{"formula": "cubic CoMo", "sg": "Pm-3m", "xc": "r2SCAN", "remark": "not the ground state", "density [g/cc]": 9.552, "average distance from each atom to its closest neighbor [Å]": 2.596, "lattice parameter a [Å]": 2.997, "⟨d⟩ from the Mo site to its 8 NNs [Å]": 2.596}
{"formula": "monoclinic Ba₄Pd₃PtTe₄", "sg": "C2", "xc": "PBEsol", "density [g/cc]": 7.709, "average distance from each atom to its closest neighbor [Å]": 2.937, "lattice parameter a [Å]": 6.496, "lattice constant b [Å]": 16.07, "c-axis length [Å]": 6.496, "interaxial angle β in the conventional cell [deg]": 90.06}
{"formula": "monoclinic ordered AgBTeS₀.₅Se₀.₅", "sg": "C2", "xc": "HSE06", "density [g/cc]": 6.083, "average distance from each atom to its closest neighbor [Å]": 2.219, "lattice parameter a [Å]": 10.82, "lattice constant b [Å]": 6.235, "c-axis length [Å]": 5.628, "interaxial angle β in the conventional cell [deg]": 119.7}
{"formula": "ilmenite-type MgGeO3", "sg": "R-3", "xc": "r2SCAN", "density [g/cc]": 4.964, "average distance from each atom to its closest neighbor [Å]": 1.894, "lattice parameter a [Å]": 4.943, "c-axis length [Å]": 13.75, "⟨d⟩ from the Mg site to its 3 NNs [Å]": 2.019, "experiment": "density = 4.97 g/cm³ (ilmenite), a = 4.938, c = 13.743 Å (diffraction)"}